Computed values

elemental rhodium / r2SCAN / equilibrium crystal shape (ECS) elongation: 1 / flatness of the equilibrium crystal shape: 1 / percentage of total facet area from the dominant form in the equilibrium morphology: 57 % / average surface energy γ_avg of the Wulff particle: 2.44 J m-2 / E_form (5 nm NP): 0.265 eV/atom / sphericity of the Wulff shape: 0.95
orthorhombic MnFeSi (space group Pnma, No. 62) / r2SCAN / mass density: 6.28 g/cm³ / crystal binding energy relative to isolated atoms: 4.54 eV/atom / density of states at the Fermi energy: 0.287 per eV per atom
cubic ScPt₇ (space group Fm3̄m, No. 225) / PBEsol / net spin moment: 0.00 μB/atom
Cs4Li4Cu2Ga2Se5S3 (space group C2) / r2SCAN / K0: 28 GPa
Sr3LaSbTe2Se (space group R3m) / r²SCAN+rVV10 / mass density: 5.09 g/cm³ / decomposition energy ΔEd (compound minus competing phases): 48 meV per atom / crystal binding energy relative to isolated atoms: 4.52 eV/atom
AlNbS2I5 (space group C2/m) / rev-vdW-DF2 / mass density: 4.48 g/cm³ / decomposition energy ΔEd (compound minus competing phases): 18 meV per atom
trigonal Th₅Be₄Ga₂Si₅ (space group P3m1, No. 156) / r2SCAN / mass density: 7.74 g/cm³ / crystal binding energy relative to isolated atoms: 5.22 eV/atom / density of states at the Fermi energy: 0.268 per eV per atom
Ni3Ga2Si4 (space group Immm), (101) surface, no spin / r2SCAN / E_vac − EF: 4.86 eV
hexagonal Ti₄SnC₃ (space group P6₃/mmc, No. 194) / r2SCAN / net spin moment: 0.00 μB/atom
triclinic Ca₆(BrO)₂(O₂)₅ (space group P1̄, No. 2) / G0W0@r²SCAN / calculated G0W0 band gap: 4.45 eV
monoclinic Li₄Ca₃AlPN₆ (space group P2/m, No. 10) / r2SCAN / mass density: 2.80 g/cm³ / decomposition energy ΔEd (compound minus competing phases): 53 meV per atom / crystal binding energy relative to isolated atoms: 4.26 eV/atom
triclinic LiBa₂₃Sr₆O₃₀ (space group P1, No. 1) / PBE0 / calculated E_gap: 1.29 eV
rhombohedral ordered Mg₀.₅Hg₀.₅O (space group R3̄m, No. 166) / HSE06 / calculated E_gap: 3.16 eV
hexagonal Fe₄GeAs (space group P6̄2m, No. 189) / r2SCAN / modulus of rigidity: 30 GPa / modulus of elasticity: 80 GPa
cubic Hf₂ReCo (110) (space group Fm3̄m, No. 225) / r2SCAN / E_vac − EF: 4.43 eV
cubic Y₃CTe (space group Pm3̄m, No. 221) / r²SCAN+rVV10 / modulus of rigidity: 47 GPa / modulus of elasticity: 118 GPa
monoclinic W₁₂Ru₂₄Pd₆Be₆B₁₂H (space group Pm, No. 6), nonmagnetic calculation / r2SCAN / mass density: 12.61 g/cm³ / crystal binding energy relative to isolated atoms: 6.29 eV/atom / density of states at the Fermi energy: 0.602 per eV per atom
inverse spinel nickel(II) aluminate (space group Imma, No. 74) / r2SCAN / largest atom-resolved magnetic moment: 1.63 μ_B / saturation magnetization: 0.00 T / lowest energy among non-FM spin configurations, referenced to FM: -10 meV per magnetic atom
half-Heusler LiMgSb (space group F-43m) / r²SCAN+rVV10 / ΔHf: -0.47 eV/atom
orthorhombic Rb₂Sr₂TiNb₂O₁₀ (space group Ccc2, No. 37) / r2SCAN / K0: 86 GPa
In5Al7O18 (space group Cm) / HSE06 / calculated smallest direct band-gap energy Eg,dir: 4.60 eV / mass density: 5.13 g/cm³ / decomposition energy ΔEd (compound minus competing phases): 48 meV per atom
Eu4As2O (space group I4/mmm) / r²SCAN+rVV10 / V/N: 25.1 Å^3/atom; vs experimental value: volume = 26.57 Å³/atom (diffraction)
trigonal Pb₆Zr₁₅N₁₀ (0001) (space group P3̄m1, No. 164) / r2SCAN / specific surface energy: 0.09 J m-2
benitoite-type BaSi₄O₉ / r2SCAN / net spin moment: 0.00 μB/atom